First-principles data

- GaRuY (space group P-62m): PET-OMat-S (machine-learned potential) VRH shear modulus G 42.11 GPa, Hill Young's modulus EH 112.3 GPa, second-order elastic constant C11 163.6 GPa, second-order elastic constant C12 93.64 GPa, second-order elastic constant C13 88.02 GPa, second-order elastic constant C33 148.0 GPa
- ZnHgSe2 (space group Cm): PBEsol VRH shear modulus G 19.21 GPa, Hill Young's modulus EH 51.76 GPa, maximum zone-centre vibrational frequency of the computational cell 208.5 cm⁻¹, mixing energy relative to ZnSe and HgSe in the P63mc structure 20.29 meV atom⁻¹, Poisson's ratio (Voigt–Reuss–Hill average) 0.347, polycrystalline longitudinal elastic wave velocity vl 3.444 km s⁻¹
- NbTi6V2Zn3 (space group Cmmm): SevenNet-l3i5 (machine-learned potential) VRH shear modulus G 29.04 GPa, Hill Young's modulus EH 80.85 GPa, maximum zone-centre vibrational frequency of the computational cell 224.8 cm⁻¹, mixing energy relative to Ti2VZn and Ti2NbZn in the P4/mmm structure 21.99 meV atom⁻¹, Poisson's ratio (Voigt–Reuss–Hill average) 0.392, polycrystalline longitudinal elastic wave velocity vl 5.252 km s⁻¹
- Ta4PdPt5 (space group Amm2): MACE-MPA-0 (machine-learned potential) VRH shear modulus G 75.37 GPa, Hill Young's modulus EH 204.1 GPa, maximum zone-centre vibrational frequency of the computational cell 170.6 cm⁻¹, mixing energy relative to Ta2Pd3 and Ta2Pt3 in the I4/mmm structure -12.54 meV atom⁻¹, Poisson's ratio (Voigt–Reuss–Hill average) 0.354, polycrystalline longitudinal elastic wave velocity vl 4.263 km s⁻¹
- BiAuF6 (space group Fm-3m): MACE-MPA-0 (machine-learned potential) (remark: doubtful: the cell is unstable against strain in DFT) VRH shear modulus G 8.58 GPa, Hill Young's modulus EH 24.64 GPa, Poisson's ratio (Voigt–Reuss–Hill average) 0.436, polycrystalline longitudinal elastic wave velocity vl 3.860 km s⁻¹, transverse wave speed cT in a polycrystalline solid 1.299 km s⁻¹, elastic Debye temperature θD 158.9 K
- BaCaAg2AsP (space group C2/m): PET-MAD-S 1.6 (machine-learned potential) VRH shear modulus G 32.91 GPa, Hill Young's modulus EH 82.62 GPa, maximum zone-centre vibrational frequency of the computational cell 258.9 cm⁻¹, mixing energy relative to BaCaAg2As2 and BaCaAg2P2 in the P-3m1 structure 1.769 meV atom⁻¹, Poisson's ratio (Voigt–Reuss–Hill average) 0.255, polycrystalline longitudinal elastic wave velocity vl 4.182 km s⁻¹
- Ba2Cd2O2SeTe (space group P3m1): SevenNet-0 (machine-learned potential) VRH shear modulus G 16.60 GPa, Hill Young's modulus EH 44.52 GPa, second-order elastic constant C11 73.86 GPa, second-order elastic constant C12 40.15 GPa, second-order elastic constant C13 34.06 GPa, second-order elastic constant C33 59.35 GPa
- Ba2O5RbTa (space group Immm): PET-OMat-S (machine-learned potential) VRH shear modulus G 34.81 GPa, Hill Young's modulus EH 91.21 GPa, Poisson's ratio (Voigt–Reuss–Hill average) 0.310, polycrystalline longitudinal elastic wave velocity vl 4.512 km s⁻¹, transverse wave speed cT in a polycrystalline solid 2.367 km s⁻¹, elastic Debye temperature θD 298.3 K
- MgTe (magnesium telluride) (space group Pmmn): PBEsol VRH shear modulus G 7.80 GPa, Hill Young's modulus EH 20.93 GPa, Poisson's ratio (Voigt–Reuss–Hill average) 0.341, polycrystalline longitudinal elastic wave velocity vl 3.032 km s⁻¹, transverse wave speed cT in a polycrystalline solid 1.489 km s⁻¹
- cubic cadmium fluoride: PBEsol VRH shear modulus G 31.32 GPa, Hill Young's modulus EH 85.71 GPa, second-order elastic constant C11 181.5 GPa, second-order elastic constant C12 71.99 GPa, second-order elastic constant C44 21.16 GPa [observed: shear modulus 32.62 GPa (fluorite, 295 K, Hill average of single-crystal constants, ultrasonic pulse), C11 184 GPa (fluorite, single crystal, 295 K), C12 66.7 GPa, C44 21.8 GPa (cubic)]
- HfNSc (space group P-6m2): PET-OMat-S (machine-learned potential) VRH shear modulus G 67.08 GPa, Hill Young's modulus EH 170.8 GPa, second-order elastic constant C11 276.1 GPa, second-order elastic constant C12 80.67 GPa, second-order elastic constant C13 50.09 GPa, second-order elastic constant C33 227.4 GPa
- PbGeTeO6 (space group P312): SevenNet-0 (machine-learned potential) VRH shear modulus G 40.87 GPa, Hill Young's modulus EH 107.3 GPa, second-order elastic constant C11 199.4 GPa, second-order elastic constant C12 91.65 GPa, second-order elastic constant C13 54.95 GPa, second-order elastic constant C33 110.0 GPa
- CHf3Zr (space group Pm-3m): r2SCAN VRH shear modulus G 60.01 GPa, Hill Young's modulus EH 158.0 GPa, second-order elastic constant C11 215.8 GPa, second-order elastic constant C12 107.2 GPa, second-order elastic constant C44 64.17 GPa, Poisson's ratio (Voigt–Reuss–Hill average) 0.316
- MgNTi3 (space group Pm-3m): PET-OMAD-S (machine-learned potential) VRH shear modulus G 63.90 GPa, Hill Young's modulus EH 166.4 GPa, second-order elastic constant C11 214.8 GPa, second-order elastic constant C12 103.0 GPa, second-order elastic constant C44 69.87 GPa, Poisson's ratio (Voigt–Reuss–Hill average) 0.302
- AlIn3P2Sb2 (space group Pm): MACE-MPA-0 (machine-learned potential) VRH shear modulus G 23.61 GPa, Hill Young's modulus EH 62.12 GPa, Poisson's ratio (Voigt–Reuss–Hill average) 0.316, empirically predicted hardness HV 3.564 GPa, polycrystalline longitudinal elastic wave velocity vl 4.245 km s⁻¹, transverse wave speed cT in a polycrystalline solid 2.203 km s⁻¹
- In4NPAs2 (space group R3m): SevenNet-0 (machine-learned potential) VRH shear modulus G 16.49 GPa, Hill Young's modulus EH 44.99 GPa, second-order elastic constant C11 85.87 GPa, second-order elastic constant C12 49.07 GPa, second-order elastic constant C13 33.82 GPa, second-order elastic constant C33 90.54 GPa